Calculated properties

* TaW3S2Se6 (space group Pm), -0.75% uniaxial strain along [001]: PBE+D3(BJ) volume 19 A^3/atom
* BiAgAsI (space group Pm), at p = 1.5 GPa: PBEsol D(E) averaged from about 0.2 eV below to about 0.2 eV above E_F 0.258 states/eV per atom
* Al₂Cu₂Rh (space group R3m): LAK D(E) averaged from about 0.2 eV below to about 0.2 eV above E_F 0.431 states/eV per atom
* Si₅C₄Ge (space group R3m), at p = 5 GPa: GFN1-xTB (tight binding) calculated energy band gap 0.0 eV
* SiO₂ (silicon dioxide) (space group Pna2₁), [001] axis strained by +1.6%, remaining dimensions unchanged: RPBE calculated minimum direct energy gap 5.848 eV; vs experiment: unstrained SiO2 (P42/mnm): optical gap = 8.75 eV (single crystal, 290 K, optical absorption threshold)
* Ti₃SrBa₂O₉ (space group P3m1): PBE lattice constant a 5.693 Å, c-axis length 7.013 Å, density ρ 5.482 g/cm^3, average nearest-neighbor distance 2.056 Å, minimum first-shell coordination distance d_min of Sr 2.689 Å, d_max from Sr to its first coordination shell 2.976 Å
* WTe₂ (tungsten telluride), atomically thin sheet: r2SCAN D(E) averaged from about 0.2 eV below to about 0.2 eV above E_F 0.140 states/eV per atom
* BiTeCl (bismuth telluride chloride) (space group P6₃mc), ε_biax = +1% in the (0001) plane: revPBE+D3(BJ) minimum optical phonon frequency ω_min at the Γ point (imaginary modes negative) 25.26 cm⁻¹
* TiAl (titanium monoaluminide) (space group P6̄m2), ε_biax = -1% in the (0001) plane: PET-OMat-S (machine-learned potential) minimum optical phonon frequency ω_min at the Γ point (imaginary modes negative) 179.9 cm⁻¹
* Sr2HfTiO6 (space group Pmm2), +1.5% biaxial strain in the (100) plane: PBEsol volume 13 A^3/atom
* rock-salt TlBr (space group Fm-3m), on the lattice of TlCl: WC calculated minimum direct energy gap 1.782 eV; vs experiment: unstrained TlBr (Pm-3m): smallest direct gap = 3.05 eV (optical)
* NbCrCN (space group P3m1), +1% biaxial strain in the (11-20) plane: PBE volume 10 A^3/atom
* HfWC2 (space group R-3m), -2% uniaxial strain along [1-100]: MACE-MPA-0 (machine-learned potential) energy relative to the unstrained structure 6.009 meV/atom, applied uniaxial stress (σ > 0 for tension) -8.593 GPa
* SnSiGe2 (space group I-42d), -1% biaxial strain in the (001) plane: PET-MAD-S 1.6 (machine-learned potential) volume 24 A^3/atom
* AlGa₂As₃ (space group C222₁): PBE+D3(BJ) effective mass of electrons 0.05 m0
* ZnS (zinc(II) sulfide) (space group P6₃mc), (0001) plane strained biaxially by +4.5%, remaining dimensions unchanged: MACE-MPA-0 (machine-learned potential) energy relative to the unstrained structure 38.43 meV/atom, average in-plane stress (tensile positive) 6.011 GPa
* KNaMnF4 (space group Amm2): HSE06 net magnetization 0.0 μB/atom
* Sn₂CGe (space group P3m1): rev-vdW-DF2 volume 21 A^3/atom
* Th2PdAu3 (space group P-6m2): r2SCAN D(E) averaged from about 0.2 eV below to about 0.2 eV above E_F 0.708 states/eV per atom
* Zn₂MgO₃ (space group P3m1), ε_biax = +1.5% in the (0001) plane: PBE+D3(BJ) volume 12 A^3/atom
* Al4Sb3As (space group P-43m): PET-OMAD-S (machine-learned potential) minimum optical phonon frequency ω_min at the Γ point (imaginary modes negative) 70.87 cm⁻¹
* V₂STe₃ (space group P3̄m1), at the lattice parameters of Mo₂STe₃: rev-vdW-DF2 average nearest-neighbor distance 2.582 Å, ⟨d_NN⟩ (V site, 6-fold coordination) 2.613 Å
* AgCo (space group P3m1), AFM stacking of FM (112̄0) layers: PBEsol net magnetization 0.0 μB/atom
* Ni₃IrSi₄ (space group R3): PBEsol heat of formation -0.6 eV/atom